compound; symmetry; case; lab value; functional; remark; result
SrBaSiSe4; P21/m, monoclinic; -; -; r2SCAN+rVV10; -; bulk modulus 32 GPa
CuErBaSe3; Cmcm, orthorhombic; -; -; HSE06 hybrid DFT; 4f levels left out; theoretical least direct gap 2.09 eV
GaV2N; P63/mmc, hexagonal; non-spin-polarized; -; r2SCAN meta-GGA; -; bulk modulus 185 GPa
Ta3Ti2B6; Amm2, orthorhombic; double counting: fixed, bands: pbesol, kelvin: 600; -; PBEsol+DMFT at 600 K with a fixed double counting, paramagnetic; -; "paramagnet's gap by DMFT 0.0 eV; mass enhancement by DMFT 1.10; electronic heat capacity coefficient γ by DMFT, per formula unit 5.2 mJ/(mol K²); paramagnet's largest lasting local moment along one axis by DMFT 0.10 μB; largest instantaneous local moment along one axis by DMFT 1.56 μB"
ScBi3O6; R-3, rhombohedral; -; -; HSE06 hybrid DFT; -; theoretical band gap 3.46 eV
Ag3Cs3Sb2; R-3m, rhombohedral; -; -; r2SCAN+rVV10; -; bulk modulus 20 GPa
Ni2TiIn; Fm-3m; compare: mixture; formation enthalpy = -114 kJ/mol, or -0.295 eV per atom (by high-temperature direct reaction calorimetry); GGA-PBEsol; -; "volume in PBEsol 13.75 Å³ per atom; formation energy in PBEsol -0.381 eV per atom"
ordered Sr0.5Ca0.5CO3; Pmc21, orthorhombic; -; -; r2SCAN+rVV10; -; bulk modulus 75 GPa
Ta5Ca3O15; P4/mbm, tetragonal; -; -; PBEsol+DMFT at 600 K, paramagnetic; -; "mass enhancement by DMFT 1.08; electronic heat capacity coefficient γ by DMFT, per formula unit 8.6 mJ/(mol K²); instantaneous local moment by DMFT 1.339 μB; lasting local moment by DMFT 0.08 μB; paramagnet's gap by DMFT 0.0 eV"
stannite SnZnAg2S4; -; -; -; r2SCAN+rVV10; -; magnetic moment 0.00 μB per atom
Mg3SbN; Pm-3m, cubic; -; -; AFQMC on the volume (against r2SCAN); -; correction by AFQMC to the volume -0.2 %
eta-Hf3N2; R-3m, rhombohedral; -; -; r2SCAN meta-GGA; -; bulk modulus 223 GPa